Computed values

| Formula | Symmetry | Case | Method | Remark | Result | experimental value |
|---|---|---|---|---|---|---|
| VWC2 | Pmm2 | -1.5% biaxial strain in the (001) plane | r²SCAN | - | DOS within ~0.2 eV of E_F 0.682 states/eV per atom; average Fermi velocity 3.067 10⁵ m/s; E_strain 10.70 meV atom⁻¹; average of the two in-plane principal stresses (tension taken as positive) -11.88 GPa | - |
| ordered Ge0.25Si0.75 | P3m1, No. 156 | - | r²SCAN | - | V/N 20.8 A^3/atom | - |
| Hf4AlN3 | P63/mmc, No. 194 | +1% (0001) biaxial strain | PBE | - | DOS within ~0.4 eV of E_F 0.221 states/eV per atom | - |
| Cs2ZnSeSO6 | R-3m, No. 166 | R-3m-type order, 100% pairs of dissimilar atoms | PBE+D3(BJ) | - | ΔE_f -1.39 eV/atom | - |
| FePtNi2 | Pmma, No. 51 | uniaxially strained by +2.4% along [100], zero transverse strain | PBEsol | - | net magnetization 1.18 Bohr magnetons per atom | - |
| LiInSe2 | P3m1, No. 156 | - | HSE06 | - | computed energy gap 0.90 eV | LiInSe2 (Pna21): band gap 2.85 eV |
| delafossite CuCrO2 | - | - | r²SCAN | not the ground state; without LO-TO splitting | highest Γ-point phonon frequency 709 cm⁻¹ | highest zone-centre phonon 703 cm⁻¹ (3-layer polytype, powder, Raman) |
| ordered InSb0.75P0.25 | P-43m, No. 215 | - | PBE | - | K_0 41 GPa | - |
| BiSc3O6 | R3, No. 146 | - | SevenNet-0+D3(BJ) (machine-learned potential) | - | stiffness matrix element C44 61.75 GPa; ν_H 0.319; longitudinal acoustic velocity (polycrystalline average) 6.226 km/s; transverse sound velocity v_t of the polycrystalline aggregate 3.213 km/s; Debye temperature Θ_D from the average sound velocity 460.0 K | - |
| Ti3W4 | Fmmm | -0.8% uniaxial strain along [001] | PBE | - | first-shell Ti bond distance (max.) 3.353 Å; average lateral strain 0.259 % | - |
| AuCuAl2 | P-3m1, No. 164 | - | PET-OMAD-S (machine-learned potential) | without LO-TO splitting | highest Γ-point phonon frequency 268 cm⁻¹ | - |
| CaNi3Pt4O12 | Im-3, No. 204 | - | r²SCAN | - | net magnetization 0.30 Bohr magnetons per atom | - |
| TlCl | Cmcm, No. 63 | +1% (100) biaxial strain | PBEsol | without LO-TO splitting | highest Γ-point phonon frequency 105 cm⁻¹ | - |
| MnFeAl4O8 | I-4m2, No. 119 | - | PBE+U | - | V/N 10.1 A^3/atom | - |
| WMoSe3Te | P3m1 | -2.25% uniaxial strain along [11-20], other dimensions held | rev-vdW-DF2 | doubtful | electron band mass 0.50 m_0 | - |
| B1 PbSe | - | - | rev-vdW-DF2 | - | electron band mass 0.12 m_0 | electron mass 0.3 m_e (density-of-states) |
| Y2Ga3AlN6 | Cm | - | PBEsol | - | electron band mass 0.29 m_0 | - |
| ordered In0.5Al0.5N | R3m, No. 160 | lattice fixed to that of InGaN2 | PBE | - | directionally averaged hole effective mass (harmonic mean) 0.242 m_0 | - |
| CrVS4 | P-6m2, No. 187 | - | PBE+D3(BJ) | - | DOS within ~0.2 eV of E_F 0.359 states/eV per atom; spin polarization near E_F -21.62 %; maximum spin magnetic moment on a single atom 0.558 μB | - |
| TiMoN2 | P-6m2 | - | PET-OMAD-S (machine-learned potential) | - | K_0 297 GPa | - |
| rock-salt SiC | Fm-3m, No. 225 | - | GFN1-xTB (tight binding) | - | Hill-averaged shear modulus G_H 203.2 GPa; modulus of elasticity (Hill average) 475.1 GPa; relative energy vs. the R-3m polymorph 644.1 meV atom⁻¹; ν_H 0.169; longitudinal acoustic velocity (polycrystalline average) 11.90 km/s | SiC (6H, P63mc): Young's modulus 470 GPa (single crystal, 298 K, indentation on basal plane; platelets with minor 4H, indentation elastic recovery); SiC (hexagonal (α)): shear modulus 192 GPa (ceramic, 293 K, high purity, hot-pressed powder); SiC (phase not stated): Poisson's ratio 0.19 (bulk value), longitudinal speed of sound 12200 m/s (ceramic, density 3.1 g/cm3, acoustic microscopy pulse echo) |
| Hf2Si4C3Ge3 | P3m1 | - | PBE | - | DOS within ~0.4 eV of E_F 0.134 states/eV per atom | - |
| RbAlO2 | Fd-3m, No. 227 | - | LDA | - | average ε_∞ 2.856 | - |
| MnNiAl | P63/mmc, No. 194 | - | PBE | - | cell parameter a 4.135 Å; lattice parameter c 5.134 Å; density 6.144 g cm⁻³; mean distance to the closest neighbouring atom 2.447 Å; shortest bond length from Ni to its first coordination sphere 2.387 Å; first-shell Ni bond distance (max.) 2.710 Å | - |